At the HSE06 level, hexagonal La<sub>2</sub>Zn<sub>3</sub>Al<sub>6</sub> in P-62m shows a theoretical band gap of 0.00 eV.
At the r2SCAN level, a neutral selenium-on-arsenic antisite defect (SeAs) in TlAsSe3 in P21 (40-atom cell, from the pure elements) shows a defect formation enthalpy ΔH<sub>f</sub> of 1.15 eV.
At the MS1 level, monoclinic Sc<sub>3</sub>Hf<sub>9</sub>Al<sub>23</sub>Ga in Cm shows a DOS near E<sub>F</sub> (about ±0.4 eV) of 0.344 states/eV per atom.
At the r2SCAN level, a neutral B vacancy in a sheet of B2S2O9 (52-atom cell) (remark: doubtful) shows an electron affinity χ of 9.18 eV.
At the WC level, the Au<sub>Ni</sub> defect in cubic ScNi<sub>4</sub>Ga in F-43m (1 in every 16 substituted) shows a DOS near E<sub>F</sub> (about ±0.4 eV) of 0.778 states/eV per atom.
According to PBEsol, the Pb<sub>Co</sub> defect in C15 TiCo<sub>2</sub> (1 in every 16 substituted) has an energy of substitution of 2.41 eV.
According to HSE06, the H<sub>i</sub><sup>×</sup> defect in tetragonal YRu<sub>2</sub>Zn<sub>2</sub>C in P4/mmm (vs. pure elements, 24 atoms/cell) (remark: doubtful: it includes the strain energy of another functional's geometry) has a defect formation enthalpy ΔH<sub>f</sub> of -0.05 eV.
According to PBEsol, tetragonal Zr<sub>4</sub>TaC<sub>4</sub> in I4/m has a volume of 13.7 Å³/atom.
According to PBEsol, La2CoPtGe4 in Amm2 has a θ<sub>D</sub> from elastic constants of 300.3 K.
According to MACE-MPA-0 (machine-learned potential), tetragonal V<sub>2</sub>Ni<sub>10</sub>AsP in I4/mmm has an arithmetic mean of the Voigt and Reuss shear moduli of 76.00 GPa, a Young's modulus E in the Hill approximation of 201.4 GPa, a highest Γ-point phonon frequency of the simulation cell of 356.1 cm-1, an E<sub>mix</sub> (ref. VNi<sub>5</sub>As and VNi<sub>5</sub>P, both P4/mmm) of 9.611 meV per atom, an isotropic Poisson ratio (VRH) of 0.325 and a longitudinal acoustic velocity (polycrystalline average) of 6.103 km s⁻¹.
According to vdW-DF3-opt1, the (110) surface plane of cubic YAl in Pm-3m (12.6 Å thick film) has a vacuum work function of 3.67 eV.
According to r2SCAN, tetragonal Nb<sub>2</sub>Ru<sub>3</sub>Al in P4/mmm has a volume of 15.0 Å³/atom.
At the BLYP level, tetragonal Ba<sub>2</sub>In<sub>2</sub>O<sub>5</sub> in P4/mmm shows a theoretical largest energy gap near the Fermi level of 0.367 eV and a theoretical gap between the highest occupied and lowest unoccupied levels of 0.367 eV. When Ba2In2O5 (Ima2) is measured, the optical gap is 2.94 eV (at an unstated temperature, by diffuse reflectance spectroscopy, on a polycrystal).
According to PBEsol, the Au<sub>Cu</sub> defect in cubic ScCoCuSn in F-43m (1 in every 8 substituted) has a DOS near E<sub>F</sub> (about ±0.4 eV) of 0.706 states/eV per atom.
According to r2SCAN, tetragonal Ru<sub>4</sub>Ga in I4/m has a volume of 13.7 Å³/atom.
At the ωB97X level, monoclinic Ba<sub>2</sub>HfSe<sub>4</sub> in P2<sub>1</sub>/m shows a theoretical largest energy gap near the Fermi level of 7.749 eV and a theoretical gap between the highest occupied and lowest unoccupied levels of 7.749 eV.